Computed values

1. α-SnSe [Pnma]: r²SCAN+rVV10 G_iso 19.5 GPa, tensile modulus (isotropic) 48.4 GPa, Poisson's ratio (polycrystalline average) 0.237, elastic tensor component C11 56.3 GPa, elastic tensor component C12 12.1 GPa, elastic tensor component C13 17.5 GPa [observed: shear modulus 16 GPa (α), Young's modulus 26.4 GPa (ultrasonic pulse echo), Poisson's ratio 0.37 (ultrasonic pulse echo)]
2. Bi3(TeO6)(BO3) [P63]: revPBE+D3 lattice parameter a 8.858 Å, cell length c 5.795 Å [observed: a = 8.751, c = 5.898 Å (293 K, diffraction)]
3. hexagonal close-packed Tm: vdW-DF-cx (remark: 4f moments left out) Tm spin moment 0.00 Bohr magnetons [observed: ordered moment 7 μB (hexagonal, for Tm, neutron diffraction)]
4. Be4B [P4/nmm]: HSE06+D3 lattice parameter a 3.286 Å, cell length c 6.892 Å [observed: a = 3.365, c = 7.05 Å (tetragonal)]